First-principles data

crystal, space group, system, experiment, method, result
ZrSiS, P4/nmm, -, -, MACE-MPA-0+D3(BJ) (machine-learned potential), stiffness matrix element C44 110.5 GPa; VRH Poisson's ratio 0.216; isotropic aggregate V_P 7.783 km s⁻¹; polycrystalline transverse sound velocity 4.683 km s⁻¹; elastic-constant Debye temperature T_D 608.2 K
orthorhombic Fe4Co5Pt, Cmmm, uniaxial [001] strain of -0.5%, -, DFT-PBEsol, magnetization M 1.93 μB per atom
GdOs4B4, P42/n, -, -, PBE+U, E_f -0.36 eV per atom
rhombohedral iron sesquioxide, R-3c, -, "Fe2O3 (C2/c): volume = 10.07 Å³/atom (293 K, diffraction)", rigid-ion Morse (force field), V/N 9.5 Å3/atom
δ-WN, P-6m2, -0.75% biaxial strain in the (0001) plane, -, DFT-r2SCAN, DOS near E_F (about ±0.2 eV) 0.494 states/eV per atom; ⟨v_F⟩ 7.343 10⁵ m/s; E_strain 1.999 meV atom⁻¹; avg. in-plane stress (+ = tension) -4.248 GPa
hexagonal HfTaN2, P-6m2, P = 2 GPa, -, DFT-PBEsol, a 3.009 angstrom; lattice parameter c 5.500 angstrom; density ρ 14.92 g/cm^3; average nearest-neighbor distance 2.202 angstrom
tetragonal Ga5PSb4, I-4, -, -, PET-MAD-S 1.6 (machine-learned potential), lowest optical-branch frequency at the BZ center (negative for an imaginary mode) 76.55 cm-1
trigonal Cd3S2Te, P3m1, -, -, PET-OMat-S (machine-learned potential), modulus of rigidity (Hill average) 14.07 GPa; Hill Young's modulus E_H 38.21 GPa; stiffness matrix element C11 67.58 GPa; stiffness matrix element C12 33.29 GPa; stiffness matrix element C13 30.98 GPa; stiffness matrix element C33 77.99 GPa